DFT results

MgNbCo₂ in Fm3̄m, no. 225 was studied in DFT-LDA, where its density of states within about 0.4 eV of the Fermi level equals 0.842 states/eV per atom, its spin polarisation near the Fermi level equals 11.80 % and its largest spin moment on one atom equals 0.302 μB.
Ba₄PbP in P4/mmm, no. 123 was studied in HSEsol, where its volume equals 42.0 Å³ per atom.
Within rMS-RPBEl, MnVFeSi in Pmm2, no. 25 (superlattice with 2/2 periodicity) (remark: doubtful: it includes the strain energy of another functional's geometry) is found to have a formation energy of -0.26 eV per atom.
Th₂CuAgAsPO₂ in Pmm2, no. 25 (superlattice with 1/1 periodicity) was studied in DFT-LDA, where its reflectance at 589 nm equals 46.88 %, its refractive index at 589 nm equals 4.460, its extinction coefficient at 589 nm equals 1.941, its refractive index at 193 nm equals 2.109 and its extinction coefficient at 193 nm equals 1.817.
Within HSE, NbWFe₂Co₈ in P4̄m2, no. 115 (superlattice with 1/1 periodicity) is found to have a density of states within about 0.4 eV of the Fermi level of 0.431 states/eV per atom, a spin polarisation near the Fermi level of -5.42 % and a largest spin moment on one atom of 3.284 μB.
Within r²SCAN, HfTiFe₃As₂ in R3m, no. 160 (superlattice with 1/1 periodicity) is found to have a formation energy of -0.36 eV per atom.
Within HSE, Hf₄C₃S in Cmmm, no. 65 is found to have a theoretical band gap of 0.00 eV.
Within MACE-MPA-0 (machine-learned potential), LiBS₂ in I4̄2d, no. 122 is found to have a bulk modulus of 80 GPa.
TaMoCr₂C₂ in Pm, no. 6 was studied in AM05 (remark: doubtful: it includes the strain energy of another functional's geometry), where its formation energy equals -0.23 eV per atom.
Within rSCAN, CoRhIn₄ in Pmmm, no. 47 (superlattice with 1/1 periodicity) is found to have a density of states within about 0.4 eV of the Fermi level of 0.560 states/eV per atom.
Within r²SCAN, Hf₂TaNbCr₈ in P4̄m2, no. 115 (superlattice with 1/1 periodicity) is found to have a volume of 14.1 Å³ per atom.
Within WC, Zr₃Sn in P6₃/mmc, no. 194 is found to have a reflectance at 589 nm of 55.55 %, a refractive index at 589 nm of 3.083, an extinction coefficient at 589 nm of 3.328, a refractive index at 193 nm of 1.212 and an extinction coefficient at 193 nm of 2.524.
SrCaPb in Pnma, no. 62 was studied in GGA-PBEsol, where its volume equals 34.7 Å³ per atom. Measurements on it find a volume of 35.84 Å³/atom (diffraction).
MgAlGaSe4 in P222 (1 + 1 superlattice) was studied in GGA-PBEsol, where its formation energy equals -0.84 eV per atom.
Within r²SCAN, tetragonal YNbO4 in I41/a is found to have a median energy of the optical transitions of 8.589 eV.
Within GGA-PBEsol, CePt₄ in I4/mmm, no. 139 is found to have a volume of 18.0 Å³ per atom.
Ca2Cu2BiSb in P-4m2 (2 + 2 superlattice) was studied in r²SCAN, where its formation energy equals -0.64 eV per atom.
Within HSE, Ru₂Co₂Cu₂AlGa in P4mm, no. 99 (superlattice with 2/2 periodicity) (remark: doubtful: the cell isn't fully relaxed) is found to have a net magnetic moment of 0.64 μB per atom.
Within DFT-LDA, Nb₂Fe in I4/mmm, no. 139 is found to have a formation energy of -0.03 eV per atom.
Ag₂AlGaO₄ in R3̄m, no. 166 (superlattice with 2/2 periodicity) was studied in GGA-PBEsol, where its volume equals 11.4 Å³ per atom.
Ti2C in P-3m1 was studied in r2SCAN+SOC, where its theoretical band gap equals 0.00 eV.
Within GGA-PBEsol, Cd₃MgSe₄ in R3m, no. 160 is found to have a mean electron effective mass of 0.08 electron masses.
CsRbCaMgSb₂ in Pmm2, no. 25 (superlattice with 1/1 periodicity) was studied in HSE, where its formation energy equals -0.78 eV per atom.
CsK₂Au₃As₂ in R3̄m, no. 166 was studied in GGA-PBEsol, where its mean electron effective mass equals 0.18 electron masses.
LaGaSe₂ in Pmn2₁, no. 31 was studied in LDA+SOC, where its hole mass (harmonic mean over directions) equals 0.359 m_e.
Within HSE, Sc3TiPt2 in P4/mmm is found to have a formation energy of -0.87 eV per atom.
MgSnSe₂ in P4/mmm, no. 123 (superlattice with 1/1 periodicity) was studied in EV93, where its density of states within about 0.4 eV of the Fermi level equals 0.094 states/eV per atom.
BaCaZn₂Bi₂H₂ in Pm, no. 6 (superlattice with 1/1 periodicity) was studied in GGA-PBEsol, where its hole mass (harmonic mean over directions) equals 0.078 m_e.
Within GGA-PBEsol, Cr6CuPt in Pm-3 (1 + 1 superlattice) is found to have a density of states within about 0.4 eV of the Fermi level of 1.225 states/eV per atom.
Sc₃BiS₂ in Immm, no. 71 was studied in SevenNet-l3i5 (machine-learned potential), where its volume equals 20.7 Å³ per atom.
Within TASK, CoInSn in P4/mbm (1 + 1 superlattice) is found to have a density of states within about 0.4 eV of the Fermi level of 0.661 states/eV per atom.
Sc₄InGaS₂ in P6̄m2, no. 187 (superlattice with 1/1 periodicity) was studied in GGA-PBEsol, where its density of states within about 0.4 eV of the Fermi level equals 0.544 states/eV per atom.